NaBaBO3 (space group C2/m) by DFT-PBEsol → V/N 13.4 Å³ per atom; vs measured: volume 13.52 Å³/atom (296 K, diffraction)
monoclinic Ti₂TaNb₈ (space group C2/m, No. 12) by HISS → theoretical energy gap 0.00 eV
rhombohedral antimony, Ti_Sb, substituted fraction x = 1/32 by hybrid DFT (HSE06) → N(E) within ~0.4 eV of E_F 0.308 states/eV per atom
hexagonal BaNi₂Al₉ (space group P6/mmm, No. 191), Cu_Ni, substituted fraction x = 1/4 by DFT (r2SCAN) → substitutional energy 1.63 eV